Calculated properties

Q: What does r²SCAN give for Na2ZnSiO4 (space group Pna21)?
A: The cell volume per atom is 12.5 A^3/atom.
In the lab, Na2ZnSiO4 (Pc) shows a volume of 12.51 Å³/atom (diffraction).

Task: estimate the r2SCAN+rVV10 result for Tl₃ScSe₃ (space group P2₁/m, #11).
Answer: cell volume per atom 28.9 A^3/atom

Task: estimate the r²SCAN result for Ni₈PdS₈ (space group Fm-3m, #225).
Answer: cell volume per atom 15.2 A^3/atom

Q: What does r²SCAN give for SrPdCuAs₂ (space group P4/nmm, #129)?
A: The cell volume per atom is 19.5 A^3/atom.

Q: What does r²SCAN give for SrRhCuZn (space group R3m, #160)?
A: The cell volume per atom is 21.0 A^3/atom.

Q: What does r2SCAN+rVV10 give for K₂BiNpS₄ (space group P2/m, #10)?
A: The cell volume per atom is 27.0 A^3/atom.

Q: What does r2SCAN+rVV10 give for InAl₄Te₇ (space group Pmn2₁, #31)?
A: The cell volume per atom is 34.0 A^3/atom.

Q: What does r²SCAN give for BaIn₂GaSn (space group Imm2, #44)?
A: The cell volume per atom is 29.2 A^3/atom.

Task: estimate the r²SCAN result for Ti₂V₃Al₂ (space group C2/m, #12).
Answer: cell volume per atom 15.4 A^3/atom

Q: What does r²SCAN give for Sr3Mg2Sn9 (space group Immm)?
A: The cell volume per atom is 29.3 A^3/atom.

Task: estimate the r2SCAN+rVV10 result for C₄H₁₂Br₄CuN₂ (space group C2/c, #15).
Answer: cell volume per atom 12.4 A^3/atom

Q: What does r²SCAN give for Sc3AlO (space group Pm-3m)?
A: The cell volume per atom is 16.7 A^3/atom.

Q: What does r²SCAN give for AgPt(PO₄)₂ (space group P-1, #2)?
A: The cell volume per atom is 13.1 A^3/atom.

Task: estimate the r²SCAN result for Sc₃B₄ (space group Immm, #71).
Answer: cell volume per atom 12.0 A^3/atom

Q: What does r2SCAN+U give for K₃Cu₂HgF₉ (space group C2, #5)?
A: The cell volume per atom is 14.7 A^3/atom.

Q: What does r²SCAN give for Y₂Cu₂Au (space group C2/m, #12)?
A: The cell volume per atom is 20.6 A^3/atom.

Q: What does r²SCAN give for HfNb₂Au₆ (space group R-3m, #166)?
A: The cell volume per atom is 17.6 A^3/atom.

Task: estimate the r2SCAN+rVV10 result for Mg₂In₂Se₄S (space group P-3m1, #164).
Answer: cell volume per atom 24.8 A^3/atom

Q: What does r²SCAN give for Au₁₄InSn (space group P4/mmm, #123)?
A: The cell volume per atom is 18.1 A^3/atom.

Q: What does r²SCAN give for BaPd₃AsP (space group Cmcm, #63)?
A: The cell volume per atom is 21.9 A^3/atom.

Task: estimate the r²SCAN result for Nb₂V₄C₃P₃ (space group C2/c, #15).
Answer: cell volume per atom 11.9 A^3/atom

Task: estimate the r²SCAN result for RbAcRhO₃ (space group C2/m, #12).
Answer: cell volume per atom 17.7 A^3/atom

Task: estimate the r2SCAN+rVV10 result for C₂₀H₂₄CoN₁₄O₄ (space group P-1, #2).
Answer: cell volume per atom 9.3 A^3/atom

Q: What does r2SCAN+rVV10 give for Tl3LaY2Te6 (space group C2/m)?
A: The cell volume per atom is 35.2 A^3/atom.

Task: estimate the r²SCAN result for clathrate-II RbNa₂Ge₁₇.
Answer: cell volume per atom 23.4 A^3/atom
In the lab, it shows a volume of 23.21 Å³/atom (diffraction).

Q: What does r²SCAN give for Y₄GeSe₃ (space group Cmmm, #65)?
A: The cell volume per atom is 24.5 A^3/atom.

Task: estimate the r²SCAN result for PtCuZnGa (space group F-43m, #216).
Answer: cell volume per atom 13.7 A^3/atom

Task: estimate the r2SCAN+rVV10 result for TlBiGeS3 (space group P21/m).
Answer: cell volume per atom 26.0 A^3/atom

Task: estimate the r2SCAN+rVV10 result for BaSrCa₂Se₄ (space group P2/m, #10).
Answer: cell volume per atom 29.4 A^3/atom

Task: estimate the r2SCAN+U result for RaV₂(P₂O₇)₂ (space group P-1, #2).
Answer: cell volume per atom 13.9 A^3/atom

Task: estimate the r²SCAN result for Cu₁₅Ga (space group P4/mmm, #123).
Answer: cell volume per atom 11.6 A^3/atom

Q: What does r²SCAN give for Ir3PtGe6 (space group R3)?
A: The cell volume per atom is 18.3 A^3/atom.